First-principles data

Compound & Symmetry & Case & Functional & Result & experiment \\
\hline
tetragonal HgCs2GeSe4 & I-42m, #121 & - & hybrid DFT (HSE06) & calculated smallest direct gap 2.602 eV & - \\
trigonal AlGaInN3 & P3m1, #156 & uniaxial strain ∥ [0001]: +2% & hybrid DFT (HSE06) & calculated smallest direct gap 1.772 eV & - \\
Mg3Zn2O5 & I4/mmm & - & hybrid DFT (HSE06) & calculated smallest direct gap 4.871 eV & - \\
MgTe & R-3m & +2% uniaxial strain along [11-20], other dimensions held & HSE06+D3 & calculated smallest direct gap 2.910 eV; energy relative to the unstrained cell 2.121 meV/atom; uniaxial stress, positive in tension 1.065 GPa & unstrained MgTe (F-43m): band gap = 3.5 eV (quoted in the Experimental column of Table 1) \\
rhombohedral Cd4SSe2Te & R3m, #160 & - & hybrid DFT (HSE06) & calculated smallest direct gap 0.825 eV & - \\
monoclinic KCsH2S2 & Pm, #6 & under biaxial strain of +2% in the (100) plane & GW (G₀W₀@HSE06) & calculated smallest direct gap 5.715 eV & - \\
tetragonal ZnMg2N2 & I4/mmm, #139 & uniaxial [100] strain of +2%, laterally clamped & DFT (PBEsol) & calculated smallest direct gap 0.402 eV & - \\
monoclinic AuCsSe3 & C2/c, #15 & strained +1.2% in shear between [001] and [010] & hybrid DFT (HSE06) & calculated smallest direct gap 1.818 eV & - \\
rhombohedral In2CdSiO6 & R3, #146 & - & hybrid DFT (HSE06) & calculated smallest direct gap 3.270 eV & - \\
monoclinic Al2PSb & Cm, #8 & in the Ga2PSb lattice & GW (G₀W₀@HSE06) & calculated smallest direct gap 1.776 eV & - \\
tetragonal CZTS & I-4, #82 & - & hybrid DFT (HSE06) & calculated smallest direct gap 1.308 eV & - \\
trigonal Al3NPAs & P3m1, #156 & at 16 GPa & hybrid DFT (HSE06) & calculated smallest direct gap 0.263 eV & - \\
rhombohedral YMg2SbO6 & R-3, #148 & in the Mg2BiSbO6 lattice & DSH & calculated smallest direct gap 7.041 eV & - \\
trigonal Bi2LaLi2Na & P-3m1, #164 & - & DFT (r2SCAN) & calculated smallest direct gap 1.202 eV & - \\
orthorhombic YTeBr & Pmmn, #59 & under biaxial strain of +2% in the (001) plane & DFT-LDA & calculated smallest direct gap 1.347 eV & - \\
M-fergusonite lutetium niobate & - & - & DFT-LDA & calculated smallest direct gap 3.727 eV & - \\
GaBP2 & P-4m2 & -0.8% uniaxial strain along [100] & evGW@r²SCAN & calculated smallest direct gap 1.665 eV & - \\
monoclinic hafnium triselenide & P21/m, #11 & strained +1.5% in shear between [100] and [010] & HSE06+D3(BJ) & calculated smallest direct gap 1.021 eV; energy relative to the unstrained cell 0.552 meV/atom; shear stress 0.552 GPa & - \\
orthorhombic gallium(III) sulfide & Imm2, #44 & under biaxial strain of +1% in the (001) plane & GW (G₀W₀@r²SCAN) & calculated smallest direct gap 3.164 eV & unstrained Ga2S3 (Cc): band gap = 3.2 eV \\
cubic OsSrCs2O6 & Fm-3m, #225 & - & DFT (r2SCAN) & calculated smallest direct gap 1.445 eV & - \\
monoclinic GaTlMg2Li2O6 & C2, #5 & under biaxial strain of -0.75% in the (001) plane & DFT (r2SCAN) & calculated smallest direct gap 2.677 eV & - \\
LaF2I & R-3m & - & r²SCAN+D3(BJ) & calculated smallest direct gap 3.442 eV & - \\
monoclinic Al2BNP2 & Cm, #8 & in the Ga2BNP2 lattice & hybrid DFT (HSE06) & calculated smallest direct gap 1.143 eV & - \\
tetragonal Sn2GeSi & P-4m2, #115 & under biaxial strain of -1% in the (001) plane & hybrid DFT (HSE06) & calculated smallest direct gap 0.684 eV & - \\